Calculated properties

Crystal & Space group & System & experimental value & Method & Result \\
\hline
tetragonal Sn$_{2}$MgCa$_{3}$ & I$\bar{4}$2d, No. 122 & - & - & r2SCAN & crystal density 3.19 g/cm³; energy above the lowest-energy combination of other phases 83 meV atom⁻¹; cohesive energy E$_{c}$ 3.04 eV/atom \\
rhombohedral Ni$_{8}$La & R$\bar{3}$m, No. 166 & u: 7.4, double counting: fixed, kelvin: 600 & - & PBEsol+DMFT at 600 K with U = 7.4 eV and a fixed double counting, paramagnetic & DMFT spectral gap in the paramagnetic state 0.0 eV; DMFT mass enhancement 1.9; coefficient of the T-linear electronic heat capacity per formula unit in DMFT 66.7 mJ/(mol K²); largest persistent on-site moment along one axis in the paramagnetic DMFT solution 0.5 μ_B; largest single-axis instantaneous local moment from dynamical mean-field theory 1.06 μ_B \\
K2LaS4Cl & I-42d & - & - & HSE06 & calculated smallest direct gap 3.61 eV \\
rhombohedral TiCr$_{2}$MnS$_{6}$ & R3, No. 146 & - & - & r2SCAN & ΔE$_{f}$ -1.14 eV/atom \\
Na2LuSbTe4 & P2/m & - & - & r²SCAN+D3 & crystal density 5.82 g/cm³; energy above the lowest-energy combination of other phases 3 meV atom⁻¹ \\
Sr2FeRuO6 & I4/m & - & - & r2SCAN & crystal density 5.91 g/cm³; energy above the lowest-energy combination of other phases -43 meV atom⁻¹ \\
trigonal RuK$_{2}$F$_{6}$ & P$\bar{3}$m1, No. 164 & - & - & r²SCAN+rVV10 & crystal density 3.83 g/cm³; energy above the lowest-energy combination of other phases -96 meV atom⁻¹; cohesive energy E$_{c}$ 4.17 eV/atom \\
monoclinic HgTl$_{2}$O$_{2}$ & C2/m, No. 12 & - & - & r²SCAN+rVV10 & atomic volume 23.1 Å^3/atom \\
Ca2Mn3Sb2O12 & R-3 & - & - & r2SCAN & ΔE$_{f}$ -2.17 eV/atom \\
CuF2 & Pca21 & - & CuF2 (P21/c): volume = 11.57 Å³/atom (diffraction) & r²SCAN+rVV10 & atomic volume 11.3 Å^3/atom \\
trigonal Cr$_{5}$Fe$_{3}$S$_{12}$ & P3, No. 143 & - & - & r2SCAN & atomic volume 17.4 Å^3/atom \\
monoclinic CrFeAgF$_{7}$ & Cc, No. 9 & - & - & r²SCAN+rVV10 & crystal density 4.66 g/cm³; energy above the lowest-energy combination of other phases 12 meV atom⁻¹; cohesive energy E$_{c}$ 4.35 eV/atom \\
hexagonal PdScAs & P$\bar{6}$2m, No. 189 & compare: structure & - & PBEsol & V$_{0}$ (PBEsol) 16.67 Å^3/atom; PBEsol formation energy -1.170 eV/atom \\
orthorhombic Mg$_{2}$EuCs$_{2}$Te$_{4}$ & Ima2, No. 46 & - & - & PBE & crystal density 4.21 g/cm³; energy above the lowest-energy combination of other phases -2 meV atom⁻¹; cohesive energy E$_{c}$ 2.91 eV/atom \\
Ti3Mo3Ge2C & P-62m & - & - & r2SCAN & ΔE$_{f}$ -0.45 eV/atom \\
hexagonal Nb$_{3}$RuSe$_{6}$ & P6$_{3}$22, No. 182 & - & - & LDA & ΔE$_{f}$ -0.85 eV/atom \\
K2MnSnP & P-42m & - & - & r2SCAN & net magnetization 0.00 μB/atom \\
monoclinic Hf$_{4}$Lu$_{2}$O$_{11}$ & Cm, No. 8 & - & - & r2SCAN & ΔE$_{f}$ -3.77 eV/atom \\
trigonal HfMoO$_{7}$Te & P3, No. 143 & - & - & r²SCAN+rVV10 & atomic volume 17.7 Å^3/atom \\
monoclinic Al$_{2}$Be$_{2}$Se$_{5}$ & P2$_{1}$, No. 4 & - & - & r²SCAN+rVV10 & atomic volume 21.2 Å^3/atom \\
trigonal K$_{5}$RbO$_{3}$ & P3m1, No. 156 & - & - & r2SCAN & atomic volume 22.2 Å^3/atom \\
monoclinic AgRbBr$_{4}$ & P2$_{1}$/c, No. 14 & - & - & r²SCAN+rVV10 & atomic volume 32.1 Å^3/atom \\
Li3MnSb2 & P42/nmc & - & - & r2SCAN & net magnetization 0.67 μB/atom \\
monoclinic PdS$_{2}$Cl$_{6}$ & C2/m, No. 12 & - & - & HSE06 & calculated electronic band gap 2.40 eV \\
tetragonal Mo$_{2}$FeO$_{6}$ & P4$_{2}$/mnm, No. 136 & - & - & r²SCAN+U & largest local moment 3.94 μ_B; magnetisation μ$_{0M}$ 0.23 T; energy of the lowest non-ferromagnetic order relative to the ferromagnetic state -114 meV per magnetic atom \\
NiMoF6 & R-3 & - & - & PBE & atomic volume 13.7 Å^3/atom \\
Mo4CP3 & P63/mmc & - & - & r2SCAN & calculated electronic band gap 0.00 eV \\
hexagonal OsTc$_{3}$ & P6$_{3}$/mmc, No. 194 & - & - & r2SCAN & G 185 GPa; modulus of elasticity in tension 471 GPa \\
YMnAsN & Pmmn & - & - & r2SCAN & ΔE$_{f}$ -0.88 eV/atom \\
hexagonal ZnEuGe & P6$_{3}$/mmc, No. 194 & - & - & r2SCAN & ΔE$_{f}$ -0.67 eV/atom \\
tetragonal Fe$_{2}$Ca$_{3}$O$_{6}$ & I4/mmm, No. 139 & - & - & r²SCAN+U & largest local moment 3.71 μ_B; magnetisation μ$_{0M}$ 0.00 T; energy of the lowest non-ferromagnetic order relative to the ferromagnetic state -236.9 meV per magnetic atom \\
orthorhombic AgLuPbF$_{6}$ & Imm2, No. 44 & - & - & PBE0 & ΔE$_{f}$ -2.92 eV/atom \\